DFT results

[PBE] B3As3N8 (Pm): calculated minimum direct energy gap = 0.925 eV
[r²SCAN] fcc Ni, Fmmm input geometry: DOS near E_F (about ±0.2 eV) = 1.285 states/eV per atom, Fermi-surface average of v_F = 3.426 10⁵ m/s, spin polarization near the Fermi level = -77.57 %, Voigt–Reuss–Hill shear modulus = 107.0 GPa, Hill-averaged Young's modulus = 277.3 GPa, stiffness matrix element C11 = 315.9 GPa [expt.: shear modulus 75.8 GPa (fcc), Young's modulus 214 GPa (293 K), C11 250 GPa (rounded values)]
[PW91] dhcp Fe (P63/mmc) (remark: doubtful): DOS near E_F (about ±0.2 eV) = 1.664 states/eV per atom, Fermi-surface average of v_F = 2.783 10⁵ m/s
[PBE] Fe2PtNi (P2/m), -1.5% uniaxial strain along [010]: net magnetic moment μ = 1.60 μB/atom
[r2SCAN+SOC] SnO2 (P4_2/nmc): calculated band gap E_g = 1.71 eV [expt.: SnO2 (P42/mnm): band gap 3.5 eV (n-type electrode)]
[r²SCAN] Rb2KNiF6 (P-1): net magnetic moment μ = 0.30 μB/atom
[rev-vdW-DF2] Pb4SSe2Te (Pmm2), -4.5% biaxial strain in the (001) plane, other dimensions held: energy relative to the unstrained structure = 53.98 meV atom⁻¹, mean in-plane stress (negative in compression) = -7.427 GPa
[r²SCAN] Pt4GeV (P-6m2), -2.4% biaxial strain in the (0001) plane: unit-cell edge length a = 4.249 Å, c = 5.687 Å, density ρ = 16.88 g/cm^3, average nearest-neighbour interatomic distance = 2.552 Å, distance from vanadium to the closest atom in its first coordination shell = 2.453 Å, maximum first-shell bond length around vanadium = 2.843 Å
[PBE+D3(BJ)] ZrPt3Se8 (C2/m), +1.5% [001] uniaxial strain: cell volume per atom = 21.4 A^3/atom
[PBE] TiN (P-6m2), using the WN cell parameters: net magnetic moment μ = 0.35 μB/atom
[LAK] WMoAl10 (P312), +2% [11-20] uniaxial strain: DOS near E_F (about ±0.4 eV) = 0.177 states/eV per atom
[r²SCAN] rhombohedral Bi: cell volume per atom = 36.7 A^3/atom [expt.: volume 34.99 Å³/atom (4 K, diffraction)]
[PET-OMAD-S (machine-learned potential)] TiNb2CN2 (P3m1): heat of formation = -1.22 eV atom⁻¹
[PBE] Al3PAs2 (P3m1): cell volume per atom = 22.6 A^3/atom
[LDA] PdNi (P-6m2): DOS near E_F (about ±0.2 eV) = 1.880 states/eV per atom, Fermi-surface average of v_F = 2.098 10⁵ m/s, spin polarization near the Fermi level = -81.18 %, maximum atom-resolved spin moment = 0.820 Bohr magnetons
[MACE-MPA-0 (machine-learned potential)] SbB3N4 (Amm2) (remark: doubtful: it includes the strain energy of another functional's geometry): heat of formation = -0.19 eV atom⁻¹
[GFN1-xTB (tight binding)] B6N5Sb (Cm): cell volume per atom = 7.8 A^3/atom
[PBEsol] YSc2BN4 (Cm), at 6 GPa: calculated band gap E_g = 1.41 eV
[AM05] TlKAs2F12 (P-1) (remark: doubtful: it includes the strain energy of another functional's geometry): heat of formation = -2.29 eV atom⁻¹
[PBE] PdNi3Ge2Si2 (Pm): heat of formation = -0.39 eV atom⁻¹
[PET-OMat-S (machine-learned potential)] Ga2Al2SnO8 (C2/m), -1% (100) biaxial strain: cell volume per atom = 11.5 A^3/atom
[MACE-MPA-0 (machine-learned potential)] EuRu2GaAs (I4mm): lowest optical phonon frequency at Γ (imaginary shown as negative) = 66.95 cm⁻¹
[MACE-MPA-0 (machine-learned potential)] Ta2NbC3 (P-3m1) (remark: without LO-TO splitting): maximum zone-center phonon frequency (no LO-TO splitting) = 627 cm⁻¹
[MACE-MPA-0 (machine-learned potential)] MnTe (I-4m2), at 6 GPa (remark: doubtful: it relaxed to a cell whose proportions differ from the given one's by over 8%): cell volume per atom = 27.8 A^3/atom [expt.: MnTe (P63/mmc) at ambient pressure: volume 25.20 Å³/atom (diffraction)]
[PET-OMat-S (machine-learned potential)] Ba2TiMnO6 (P4/mmm) (remark: not the ground state): bulk modulus B = 136 GPa
[r²SCAN] rock-salt TaC (Fm-3m) (remark: doubtful: it includes the strain energy of another functional's geometry): heat of formation = -0.72 eV atom⁻¹ [expt.: formation enthalpy -144.8 kJ/mol, or -0.7504 eV/atom (face-centred cubic)]
[PBEsol] PbSi5Ge4C2 (Cm), +1% (001) biaxial strain: DOS near E_F (about ±0.4 eV) = 0.133 states/eV per atom, energy relative to the unstrained structure = 2.149 meV atom⁻¹, mean in-plane stress (negative in compression) = 1.886 GPa
[SevenNet-l3i5 (machine-learned potential)] Ba2SrSn3O9 (P-3m1) (remark: without LO-TO splitting): maximum zone-center phonon frequency (no LO-TO splitting) = 709 cm⁻¹
[PET-MAD-S 1.6 (machine-learned potential)] Sn2NF4Cl (Pmmm): cell volume per atom = 20.0 A^3/atom
[LDA] V2S5 (Cmmm), initial space group P2/m: heat of formation = -0.62 eV atom⁻¹
[PBE] cubic antiperovskite Fe3ZnC, +0.8% (001) biaxial strain: cell volume per atom = 11.0 A^3/atom
[PBE] WMo3S6Se2 (Cm), +1.5% (100) biaxial strain: CBM effective mass = 0.65 m_e